Cu2Al3 (I4/mmm) | SCAN+rVV10 | cell volume per atom 13.6 Å³ per atom
IrSn₂ (Fm3̄m, no. 225) | PBEsol | cell volume per atom 21.2 Å³ per atom [experiment: volume = 21.22 Å³/atom (diffraction)]
Cs₄CdSc₂Cl₁₂ (R3̄m, no. 166) | HSE06 | calculated electronic band gap 5.03 eV
Co₄Fe₃Ni (P4̄m2, no. 115), at 12 GPa | MACE-MPA-0 (machine-learned potential) | cell volume per atom 10.7 Å³ per atom
ScGaInYN₄ (Pm, no. 6) | PBEsol | calculated electronic band gap 1.62 eV
Nb₃Mo₁₃ (Amm2, no. 38) | PBEsol | cell volume per atom 15.7 Å³ per atom
LiCrSe₂ (P3̄m1, no. 164) | r2SCAN0 | largest on-site spin moment 3.212 μB
Na2CdMnCl6 (R3) | PBEsol | heat of formation -1.37 eV atom⁻¹
Na₂TlNbO₄ (I4̄2m, no. 121), +1% isotropic strain within the (110) plane | PBEsol | cell volume per atom 16.4 Å³ per atom
anti-La2O3-type Mg₃N₂, -1.5% isotropic strain within the (112̄0) plane | PBEsol | me* 0.18 m₀
ilmenite-type ZnGeO₃ | HSE06 | cell volume per atom 9.9 Å³ per atom
Zn2HgS2Te (I-4m2), at 3 GPa | LMBJ | me* 0.20 m₀
Mg₂Y₃Al (P3̄m1, no. 164) | r2SCAN | average DOS within approximately ±0.2 eV of the Fermi level 0.838 states/eV per atom | Hill shear modulus 35.29 GPa | modulus of elasticity (Hill average) 86.28 GPa | elastic tensor component C11 115.6 GPa | elastic tensor component C12 27.54 GPa | elastic tensor component C13 13.66 GPa
BaLaP2O8 (P-3m1), on the lattice of BaScP2O8 | PBEsol | calculated electronic band gap 0.00 eV
In₄BP₄Sb (Imm2, no. 44) | MACE-MPA-0 (machine-learned potential) (remark: without LO-TO splitting) | highest phonon wavenumber at q = 0 (without LO–TO splitting) 412 1/cm
C6H4S4 (P21/c), at 4.5 GPa | r2SCAN+D3(BJ) (remark: without LO-TO splitting) | highest phonon wavenumber at q = 0 (without LO–TO splitting) 3259 1/cm